DFT results

ordered HfSi1.5Ge0.5C2 (R3m), at 6 GPa by hybrid DFT (HSE06) -> theoretical band-gap energy 0.0 eV
Hf2InPd (P4/mmm) by rSCAN -> E_f -0.4 eV/atom
BiMoSb (I4/mmm), +1.5% biaxial strain in the (001) plane by HISS -> theoretical band-gap energy 0.0 eV
B4NP2Sb (P-4m2) by GFN1-xTB (tight binding) -> c11 370.5 GPa, c12 49.21 GPa, c13 106.0 GPa, c33 310.3 GPa, c44 -5259 GPa
Li2SbSeTe3Y (Pm) by DFT-PBEsol -> incompressibility 35 GPa
Ti2Cd (Fmmm) by optPBE-vdW -> DOS within ~0.4 eV of E_F 0.836 states/eV per atom
L21 AlCo2Mn by DFT (r2SCAN) -> E_f -0.4 eV/atom [experimental value: AlCo2Mn (alloy, Pm-3m): formation enthalpy -110.4 kJ/mol (298 K, high-temperature direct synthesis calorimetry)]
ordered Cd0.5Hg0.5S0.25Te0.75 (Pmm2) by DFT-PBEsol -> atomic volume 32 Å^3/atom
CaIO6Rh (P312) by hybrid DFT (HSE06) -> theoretical E_g (direct) 3.594 eV
Cs2NiBr5 (I4mm) by hybrid DFT (HSE06) -> atomic volume 39 Å^3/atom
CaCuFTe (P4/nmm), +1.5% biaxial strain in the (001) plane, other dimensions held by PBEsol+SOC (remark: without LO-TO splitting) -> highest optical phonon frequency at Γ 268 cm-1
L12 Ag3In, +1% uniaxial strain along [111] by DFT (r2SCAN) (remark: doubtful: the k-mesh, or the interpolation on it, may be too coarse; without LO-TO splitting) -> highest optical phonon frequency at Γ 147 cm-1
Hf2MoN6Ti3 (P-3m1) by BEEF-vdW -> atomic volume 10 Å^3/atom
PbS4SnZn2 (P2/m) by DFT (LDA) -> theoretical band-gap energy 0.0 eV
GaSSbSe2 (R3m) by r2SCAN+D3(BJ) -> E_f -0.5 eV/atom
B4P3Sb (Amm2), -0.75% uniaxial strain along [001] by DFT (r2SCAN) (remark: without LO-TO splitting) -> highest optical phonon frequency at Γ 792 cm-1
C3NbTa2Ti3 (P3m1) by hybrid DFT (HSE06) -> DOS within ~0.2 eV of E_F 0.787 states/eV per atom
C3Si2W (Imm2), +1.5% uniaxial strain along [001], other dimensions held by PET-OMat-S (machine-learned potential) -> min. optical phonon freq. at Γ (imag. as negative) 149.3 cm-1
AgCuSiTe4Zn (I-4) by DFT (LDA) -> E_f -0.1 eV/atom
GaLi3 (Fm-3m), -3.6% biaxial strain in the (110) plane by DFT-PBEsol -> min. optical phonon freq. at Γ (imag. as negative) 211.4 cm-1
matlockite-type BrFSr by DFT (r2SCAN) (remark: without LO-TO splitting) -> highest optical phonon frequency at Γ 294 cm-1
As3S2SbSe4 (Cm) by HSE06+D3(BJ) (remark: doubtful) -> hole eff. mass (directional harmonic avg.) 0.264 m_e
Cl5Cs2ITe (I4mm) by PET-MAD-S 1.6 (machine-learned potential) -> E_f -1.5 eV/atom
CaRu2GeAs (I4mm), +1% biaxial strain in the (100) plane, other dimensions held by PET-OMat-S (machine-learned potential) -> min. optical phonon freq. at Γ (imag. as negative) 127.1 cm-1
BIn2P3 (I-4m2) by SOGGA -> c44 46.91 GPa, isotropic Poisson ratio (VRH) 0.309, Vickers hardness predicted by an empirical model 5.852 GPa, longitudinal sound velocity v_l (polycrystalline) 5.485 km s⁻¹, polycrystalline transverse sound velocity 2.886 km s⁻¹, Debye temperature from elastic constants 355.0 K
CaLa2Ni2 (Cmmm) by MACE-MPA-0 (machine-learned potential) -> atomic volume 27 Å^3/atom
S2SnZn (R-3m) by hybrid DFT (HSE06) (remark: without LO-TO splitting) -> highest optical phonon frequency at Γ 263 cm-1
tungsten monophosphide (I4_1md) by DFT (r2SCAN) -> E_f -0.4 eV/atom
BiBr6KNa2 (R3), +1.6% biaxial strain in the (0001) plane, other dimensions held by hybrid DFT (HSE06) -> theoretical E_g (direct) 4.538 eV, ΔE vs. the undeformed cell 1.854 meV/atom, average in-plane normal stress (+ tensile, − compressive) 0.514 GPa
Cu2TeF6 (R-3) by RPA@r2SCAN -> E_f -1.5 eV/atom
MoN2Ta3 (P3m1) by PET-OMat-S (machine-learned potential) -> c44 40.45 GPa, isotropic Poisson ratio (VRH) 0.380, longitudinal sound velocity v_l (polycrystalline) 4.929 km s⁻¹, polycrystalline transverse sound velocity 2.169 km s⁻¹, Debye temperature from elastic constants 307.9 K
CdO2Rb2 (I4/mmm) by DFT-PBEsol (remark: without LO-TO splitting) -> highest optical phonon frequency at Γ 630 cm-1